First-principles data

Formula & Symmetry & Case & Functional & Remark & Ionization potential [eV] & experiment \\
\hline
ZrBaO$_3$ & R$\bar{3}$, #148 & (0001) surface plane & r²SCAN+rVV10 & - & 2.94 & - \\
Li$_3$BN$_2$ & P4$_2$/mnm, #136 & (101) surface plane & r²SCAN+rVV10 & - & 3.82 & - \\
CaBaSi & P4/nmm, #129 & (001) surface plane & GGA-PBE & - & 1.98 & - \\
Zn$_3$Rb$_2$O$_4$ & Ibam, #72 & (001) surface plane & r²SCAN+rVV10 & - & 1.81 & - \\
ScF3 & Pm-3m & (100) surface & r²SCAN & - & 10.04 & - \\
Al3BO6 & P21 & (001) surface & r²SCAN & - & 7.12 & - \\
cubic perovskite PaBaO$_3$ & - & (110) surface plane & r²SCAN & - & 2.74 & - \\
AcKTe$_2$ & Fm$\bar{3}$m, #225 & (111) surface plane & r²SCAN+rVV10 & - & 3.88 & - \\
LiCoO2 & Fd-3m & (100) surface, no spin & r²SCAN & - & 4.52 & - \\
ScPSe & Pnma, #62 & (100) surface plane & r²SCAN+rVV10 & - & 6.01 & - \\
Pd$_2$TlSe$_3$ & P$\bar{3}$m1, #164 & (0001) surface plane & r²SCAN+rVV10 & - & 5.03 & - \\
CdCuI$_3$ & P$\bar{3}$1m, #162 & (0001) surface plane & r²SCAN+rVV10 & - & 5.68 & - \\
K$_2$Mg$_2$S$_3$O$_{12}$ & P2$_1$3, #198 & (110) surface plane & r²SCAN & - & 7.41 & - \\
Be$_2$ZnO$_3$ & Cc, #9 & (010) surface plane & r²SCAN & - & 6.57 & - \\
beta-Ge$_3$N$_4$ & P6$_3$/m, #176 & (11$\bar{2}$0) surface plane & r²SCAN+rVV10 & - & 5.46 & - \\
Hf$_2$N$_2$S & Immm, #71 & (011) surface plane & r²SCAN+rVV10 & - & 5.82 & - \\
anatase TiO$_2$ & I4$_1$/amd, #141 & (101) surface plane & r²SCAN & - & 7.74 & ionisation energy = 8.07 eV ((101) face, photoelectron spectroscopy) \\
RuAsTe & P21/c & (100) surface & r²SCAN+rVV10 & - & 5.24 & - \\
GaTeBr & Pnnm & (010) surface & r²SCAN+D4 & - & 6.63 & - \\
TaRhO$_4$ & I4$_1$md, #109 & (100) surface plane & r²SCAN & - & 6.36 & - \\
Ti$_2$NdNaO$_6$ & Pmn2$_1$, #31 & (010) surface plane & r²SCAN & 4f levels left out & 6.93 & - \\
Ge$_3$O$_5$F$_2$ & Immm, #71 & (001) surface plane & r²SCAN+rVV10 & - & 9.75 & - \\
Sc$_8$CuK$_7$Cl$_{16}$F$_{16}$ & Fmm2, #42 & (100) surface plane & r²SCAN & - & 4.72 & - \\
scheelite-type ScLiF$_4$ & - & (112) surface plane & r²SCAN & - & 9.21 & - \\
Ba2SbH & R-3m & (0001) surface & r²SCAN+rVV10 & - & 2.72 & - \\
BiICl$_2$ & C2/m, #12 & (001) surface plane & optB86b-vdW & - & 7.03 & - \\
Bi$_2$YO$_4$Cl & P4/mmm, #123 & (001) surface plane & r²SCAN+D4 & - & 6.88 & - \\
tetragonal BaO$_2$ & I4/mmm, #139 & (001) surface plane & r²SCAN+rVV10 & - & 4.64 & - \\
NaPaO3 & Pnma & (001) surface & r²SCAN+rVV10 & - & 5.05 & - \\
CdI2-type GeI$_2$ & P$\bar{3}$m1, #164 & (0001) surface plane & r²SCAN+D4 & - & 6.02 & - \\
6R-PbI$_2$ & R$\bar{3}$m, #166 & (0001) surface plane & r²SCAN+rVV10 & - & 6.55 & - \\
AlLaF$_6$ & C2/m, #12 & (20$\bar{1}$) surface plane & r²SCAN+rVV10 & - & 9.48 & - \\